First-principles data

Q: What does GGA-PBEsol give for Sc2Ru2Al (Immm, orthorhombic) (on the lattice of Sc2Co2Al)?
A: The lowest zone-center optical phonon frequency (negative if imaginary) is 103.4 1/cm.

Task: estimate the r²SCAN result for MgZrN2 (Pnma, orthorhombic).
Answer: D_calc 4.488 g/cm³, avg. NN distance rNN 2.103 Å, cell parameter a 6.426 Å, cell parameter along the b axis 4.468 Å, lattice constant c 7.399 Å and average of the 5 shortest interatomic distances from the Zr site 2.158 Å

Q: What does PET-OMAD-S (machine-learned potential) give for CsCl-type CsI?
A: The volume per atom is 46 Å³ per atom.
Experiment gives it a volume of 47.62 Å³/atom (diffraction).

Task: estimate the DD-RSH-CAM result for SnI2 (P3m1) (+3.38% shear strain between [0001] and [1-100]).
Answer: calculated minimum direct band gap 2.619 eV
Experiment gives SnI2 (layered 2H-PbI2 type (1T) monolayer, P-3m1) a band gap of 2.9 eV (monolayer, film, scanning tunnelling spectroscopy).

Task: estimate the r²SCAN result for AuCuZn4 (C2/m).
Answer: density of states N(E) averaged over approximately EF ± 0.2 eV 0.220 states/eV per atom, polarization-averaged intraband plasma energy 8.564 eV and orientation-averaged ρλ product 9.264 10⁻¹⁶ Ω m²

Task: estimate the PET-OMat-S (machine-learned potential) result for Al2SbAs (P4/mmm).
Answer: Voigt–Reuss–Hill shear modulus 18.93 GPa, Young's modulus E in the Hill approximation 51.37 GPa, C11 84.62 GPa, C12 70.86 GPa, C13 23.04 GPa and C33 134.2 GPa

Q: What does GGA-PBEsol give for In4P3Sb (Pmm2)?
A: The bulk modulus is 59 GPa.

Task: estimate the r2SCAN+rVV10 result for Ba2OsBiO6 (R-3, rhombohedral) (at 3 GPa) (remark: not the ground state).
Answer: volume per atom 15 Å³ per atom

Task: estimate the PET-OMat-S (machine-learned potential) result for MgCu2SbS4 (I-42m, tetragonal).
Answer: lowest zone-center optical phonon frequency (negative if imaginary) 57.42 1/cm

Task: estimate the LDA result for Hf3S2Se3Te (P3m1, trigonal).
Answer: density of states N(E) averaged over approximately EF ± 0.2 eV 0.174 states/eV per atom

Q: What does HSE06 give for Pt8Ga (I4/mmm)?
A: The ΔEf is -0.3 eV per atom.

Task: estimate the PBEsol+SOC result for YAg3P (P4mm, tetragonal) (on the lattice of YPt3P).
Answer: density of states N(E) averaged over approximately EF ± 0.2 eV 0.376 states/eV per atom